Simulation summary

HSE06+D3(BJ) predicts that AsCu2S8Sb in C2 (on the lattice of Cu2SbPS8) has a theoretical smallest direct gap of 1.814 eV.

PET-MAD-S 1.6 (machine-learned potential) gives MgNNa in Ama2 a volume of 17.1 Å³/atom.

HSE06 gives SnGe5Si2 in R3m a theoretical band gap of 0.56 eV.

GGA-PBEsol predicts that HfMoNiTi in P4mm (on the lattice of HfTiMoPd) has a density of states within about 0.2 eV of the Fermi level of 0.893 states/eV per atom, a mean Fermi velocity of 3.172 10⁵ m/s, a Drude plasma energy (mean over directions) of 4.332 eV, a Drude plasma energy (in the basal plane) of 4.586 eV, a Drude plasma energy (along c) of 3.772 eV and a resistivity times mean free path, ρλ (mean over directions) of 10.63 10⁻¹⁶ Ω m².

GGA-PBEsol gives BiBr6Li2Na in R-3 (remark: without LO-TO splitting) a highest zone-center phonon of 262 cm-1.

optB86b-vdW predicts that Cu2FeGa4 in I4/mmm (on the lattice of FeCu2Al4) has a density of states within about 0.2 eV of the Fermi level of 0.524 states/eV per atom, a spin polarisation near the Fermi level of -28.14 % and a largest spin moment on one atom of 0.538 μB.

HSE06 gives manganese aluminum in Pm-3m (+2% biaxial strain in the (111) plane, other dimensions held) a magnetic moment of 1.84 μB/atom.

Experiment gives CdF6Pt (R-3) a volume of 13.82 Å³/atom (diffraction). PET-OMat-S (machine-learned potential) gives CdF6Pt in R-3 a volume of 14.9 Å³/atom.

GGA-PBEsol gives GeO4Si in P1 (at 4 GPa) (remark: without LO-TO splitting) a highest zone-center phonon of 1088 cm-1.

optB86b-vdW gives molybdenum mononitride in P63/mmc a density of states within about 0.2 eV of the Fermi level of 0.391 states/eV per atom.

PBE0 predicts that AlN2Sc in I41/amd (+0.75% biaxial strain in the (001) plane) has a theoretical band gap of 2.82 eV.

As measured, unstrained AlP (zincblende, F-43m) has a band gap of 2.45 eV (298 K, indirect). r²SCANh gives zinc-blende aluminum monophosphide in F-43m (-1.6% biaxial strain in the (111) plane) a theoretical band gap of 2.28 eV.